Q: What does DFT (r2SCAN) give for NaCuFe₂Se₃S (Cm, #8)?
A: The maximum local magnetic moment is 3.36 μ_B, the μ_0M_s is 0.00 T and the lowest energy among non-FM spin configurations, referenced to FM is -407 meV per magnetic atom.

Q: What does DFT (r2SCAN) give for Eu2BrClF2 (P4mm) (remark: the magnetic order is undecided)?
A: The maximum local magnetic moment is 6.78 μ_B, the μ_0M_s is 1.32 T and the lowest energy among non-FM spin configurations, referenced to FM is 0.0 meV per magnetic atom.

Task: estimate the r2SCAN+U result for Tl₂FeO₅ (C2/c, #15).
Answer: maximum local magnetic moment 3.31 μ_B, μ_0M_s 0.00 T and lowest energy among non-FM spin configurations, referenced to FM -9 meV per magnetic atom

Q: What does r2SCAN+U+rVV10 give for CsNiClF₂ (Ama2, #40) (remark: the magnetic order is undecided)?
A: The maximum local magnetic moment is 1.70 μ_B, the μ_0M_s is 0.22 T and the lowest energy among non-FM spin configurations, referenced to FM is 0.0 meV per magnetic atom.

Q: What does r2SCAN+rVV10 give for Mn2NiSn (F-43m)?
A: The maximum local magnetic moment is 3.81 μ_B, the μ_0M_s is 0.06 T, the Fermi-level spin polarization magnitude is 5 % and the lowest energy among non-FM spin configurations, referenced to FM is -242 meV per magnetic atom.
Experimentally, Mn2NiSn (alloy, Fm-3m) has a saturation moment per atom of 0.7 μB (3 K, SQUID M(H) extrapolated from 7 T to zero field).

Q: What does r2SCAN+U give for Cr₂VO₅ (C2/c, #15)?
A: The maximum local magnetic moment is 2.34 μ_B, the μ_0M_s is 0.00 T and the lowest energy among non-FM spin configurations, referenced to FM is -7.8 meV per magnetic atom.

Q: What does r2SCAN+U give for K₃Mn₂SbO₆ (C2/m, #12)?
A: The maximum local magnetic moment is 4.30 μ_B, the μ_0M_s is 0.00 T and the lowest energy among non-FM spin configurations, referenced to FM is -12.2 meV per magnetic atom.

Task: estimate the r2SCAN+rVV10 result for ReMn6N2H7 (Fm-3m).
Answer: maximum local magnetic moment 3.56 μ_B, μ_0M_s 0.00 T, Fermi-level spin polarization magnitude 0.0 % and lowest energy among non-FM spin configurations, referenced to FM -202 meV per magnetic atom

Q: What does DFT (PBE) give for NaCr3Se3S2 (P21/m)?
A: The maximum local magnetic moment is 2.59 μ_B, the μ_0M_s is 0.00 T and the lowest energy among non-FM spin configurations, referenced to FM is -44 meV per magnetic atom.

Task: estimate the DFT (PBE) result for Cu₂MnAl Heusler alloy (Fm3̄m, #225).
Answer: maximum local magnetic moment 3.37 μ_B, μ_0M_s 0.78 T, Fermi-level spin polarization magnitude 0.0 % and lowest energy among non-FM spin configurations, referenced to FM 130 meV per magnetic atom
Measurements on it find an ordered moment of 4 μB (Heusler, for Mn) and a saturation magnetisation of 0.912 T (0 K).

Q: What does r2SCAN+rVV10 give for BaFe₂As₂ (I4/mmm, #139)?
A: The maximum local magnetic moment is 2.88 μ_B, the μ_0M_s is 0.00 T, the Fermi-level spin polarization magnitude is 0.0 % and the lowest energy among non-FM spin configurations, referenced to FM is -271 meV per magnetic atom.
In the lab, it shows an ordered moment of 0.87 μB (for Fe).

Q: What does DFT (r2SCAN) give for CeMg8Zn (C2/m) (remark: the magnetic order is undecided)?
A: The maximum local magnetic moment is 0.76 μ_B, the μ_0M_s is 0.05 T and the Fermi-level spin polarization magnitude is 19 %.